First-principles data

## AuAlS2 (I-42d)
N12 results
hole mass (harmonic mean over directions): 0.791 m_e
highest zone-centre vibration of the computed cell: 447.5 cm⁻¹

## LiO (C2/m, No. 12)
PBE0-1/3 results
calculated band gap: 6.63 eV
observed: LiO (P63/mmc): optical gap = 3.0 eV (powder, 295 K, UV/Vis diffuse reflectance)

## AsO8VY2 (I-4m2, No. 119)
DFT (PBEsol) results
elastic constant C33: 320.3 GPa
elastic constant C44: 53.69 GPa
Poisson's ratio (Hill average): 0.326
longitudinal speed of sound in a polycrystal: 6.755 km/s
transverse speed of sound in a polycrystal: 3.433 km/s
elastic Debye temperature: 486.1 K

## W4TaN5 (P-6m2)
DFT (PBEsol) results
remark: without LO-TO splitting
highest zone-center phonon: 541 cm⁻¹

## CuNi2Zr (I-4m2, No. 119)
EAM (force field) results
shear modulus (Hill average): 29.14 GPa
Young's modulus (Hill average): 80.98 GPa
elastic constant C11: 136.0 GPa
elastic constant C12: 125.9 GPa
elastic constant C13: 105.8 GPa
elastic constant C33: 152.7 GPa

## Ca2Rh3Sb (R-3m), on the lattice of Ca2Rh3As
BLYP results
density of states within about 0.2 eV of the Fermi level: 0.564 states/eV per atom

## Ca3O4V (Cmmm, No. 65)
DFT (r2SCAN) results
remark: not the ground state
magnetic moment: 0.38 μB per atom

## Cu2P4SiSn (I-4, No. 82)
DFT (r2SCAN) results
formation energy: -0.11 eV per atom

## AuCuZn (P3m1, No. 156)
HSEsol results
density of states within about 0.2 eV of the Fermi level: 0.233 states/eV per atom
mean Fermi velocity: 12.95 10⁵ m/s

## GaO (Imm2, No. 44)
DFT (r2SCAN) results
lattice constant a: 3.083 Å
lattice constant b: 8.151 Å
lattice constant c: 4.870 Å
density: 4.654 g/cm³
mean distance to the nearest neighbour: 1.891 Å
mean distance from Ga to its 3 nearest neighbours: 1.893 Å

## CrCuO2 (Cmcm, No. 63)
optPBE-vdW results
largest spin moment on one atom: 2.734 μB
observed: CrCuO2 (R-3m): ordered moment = 2.8 μB (for Cr, give or take 0.2, the largest moment of an elliptical helix, at 5 K, by neutron diffraction, on a single crystal)

## Al2BiP (I-42d, No. 122)
hybrid DFT (HSE06) results
calculated smallest direct gap: 1.474 eV